* K2NiCoH6 [P-3m1]: r2SCAN+rVV10 net magnetic moment 0.10 μB per atom
* rhombohedral tungsten dioxide [R3m, No. 160]: rev-vdW-DF2 volume 11.6 Å³ per atom [experiment: WO2 (P21/c): volume = 11.09 Å³/atom (diffraction)]
* cubic MoCr4Ga [F-43m, No. 216]: HSE06 calculated band gap 0.00 eV
* monoclinic CsAsH4 [C2, No. 5]: DD-r2SCANH calculated smallest direct gap 4.460 eV